Calculated properties

compound  space group  case  method  result  lab value
tetragonal Fe1 Mn1 Pd6  P4/mmm, #123  -  DFT (r2SCAN)  V/N 14.6 Å^3/atom  -
Bi4SnTe7  P-3m1  -  hybrid DFT (HSE06)  theoretical lowest direct bandgap 0.81 eV  -
chalcopyrite AgGaTe2  -  -  HSE06+D3  bulk modulus calculated with the HSE06 hybrid functional 53 GPa; shear modulus (HSE06) 18 GPa; E (HSE06) 48 GPa; average sound speed v_avg 1.922 km s⁻¹; minimum shear modulus 10.6 GPa  bulk modulus 41.21 GPa (powder)
orthorhombic Mn1 Si2 Zr1  Pbam, #55  -  DFT (r2SCAN)  magnetic moment 0.00 Bohr magnetons per atom  -
tetragonal Ca4 Mo3 O10  I4/mmm, #139  -  r²SCAN+DMFT at 600 K, paramagnetic  equal-time local moment from DMFT 1.769 Bohr magnetons; DMFT local moment m_loc on long timescales 0.59 Bohr magnetons; paramagnetic DMFT band gap 0.0 eV  -
Sc6Co2Ge  Immm  -  PBEsol+DMFT at 600 K with a fixed double counting, paramagnetic  paramagnetic DMFT band gap 0.0 eV; effective mass enhancement from dynamical mean-field theory 1.00; DMFT Sommerfeld coefficient per mole of formula units 10.9 mJ/(mol K²); largest DMFT instantaneous local moment m_inst along the spin quantisation axis 1.40 Bohr magnetons; largest screened local moment along one axis from paramagnetic DMFT 0.10 Bohr magnetons  -
tetragonal Si1 Tc2  I4/mmm, #139  -  DFT (r2SCAN)  calculated density 9.41 g/cm^3; ΔE vs. competing phases -47 meV per atom; E_coh 6.16 eV atom⁻¹; density of states at the Fermi level 0.46 per eV per atom  -
orthorhombic I2 Se2(110)  Aea2, #41  -  r²SCAN+rVV10  surface energy γ 0.21 J m⁻²  -
orthorhombic Na1 S3 Tl1  Cmc2_1, #36  -  r²SCAN+rVV10  formation energy -0.54 eV atom⁻¹  -
tetragonal Ge2 La1 Pd1 Rh1  P4/nmm, #129  -  DFT (r2SCAN)  bulk modulus 129 GPa  -
Ca2ZrF8  I-42m  -  DFT (r2SCAN)  theoretical bandgap 7.31 eV  -
tetragonal Al2 Ba1 H8  P4/mnc, #128  -  DFT (r2SCAN)  mass loss as H2 in the first decomposition step 1.52 %  -
cubic Ga1 Sb1 Ti6  Pm-3, #200  -  DFT (PBEsol)  phonon-limited electrical resistivity at room temperature in the lowest-resistivity direction 100.30 uOhm cm; electrical resistivity anisotropy ratio (max/min) 1.00; electron-phonon resistivity at 77 K in the Ziman approximation 14.88 uOhm cm; phonon-limited (1/ρ)(dρ/dT) at room temperature 0.365 % per K; Drude scattering time τ at room temperature 4.3 fs; ħω_p (PBEsol) 3.37 eV  -
tetragonal B2 Fe3  P4/mbm, #127  compare: mixture  DFT-LDA  volume V calculated within the local density approximation (LDA) 8.05 Å^3/atom; E_form calculated within the LDA -0.286 eV atom⁻¹; maximum local magnetic moment (LDA) 1.54 Bohr magnetons  -
CrB-type YGe  Cmcm  -  r²SCAN, Reuss's bound at 300 K  Reuss bulk modulus KR at room temperature (r2SCAN) 80.1 GPa  -
monoclinic Cs1 Na1 O3 Pb1(110)  C2/c, #15  -  r²SCAN+rVV10  surface energy γ 0.51 J m⁻²  -